First-principles data

r2SCAN meta-GGA gives the (100) surface plane of orthorhombic Zr₂TiN₄ (zirconium titanium nitride) (Pnma) a surface energy of 1.5 J/m2.

r2SCAN meta-GGA gives triclinic ordered Cs₀.₅Rb₀.₅Zn₄SbTe₃O₁₆ (P1̄) a net moment of 0.0 μB/atom.

HSE06 hybrid DFT predicts that CsRb5Mg5Br2Cl14 (Cmc21) has a theoretical band gap of 6.1 eV.

r2SCAN meta-GGA predicts that tetragonal CsAgTe (cesium silver telluride) (P4/nmm) has a volume of 36 Å³/atom.

r2SCAN+rVV10 predicts that trigonal PtPdLa₃KTe₃ (P3̄m1) has a volume of 32 Å³/atom.

GGA-PBEsol predicts that the (21-31) surface of Zr2VAl3 (R-3m) has a work function of 3.9 eV.

Measurements on Rb2NaFeF6 (Fm-3m) find a volume of 15.15 Å³/atom (293 K, diffraction). r2SCAN+U predicts that Rb2NaFeF6 (Fm-3m) has a volume of 15 Å³/atom.

r2SCAN meta-GGA gives trigonal TlCdHgNbZr₄B₈ (P3m1) a density of 8.17 g/cm³, an energy above competing phases of 66 meV/atom, a cohesive energy of 5.91 eV/atom and a states at Fermi level of 0.18 per eV per atom.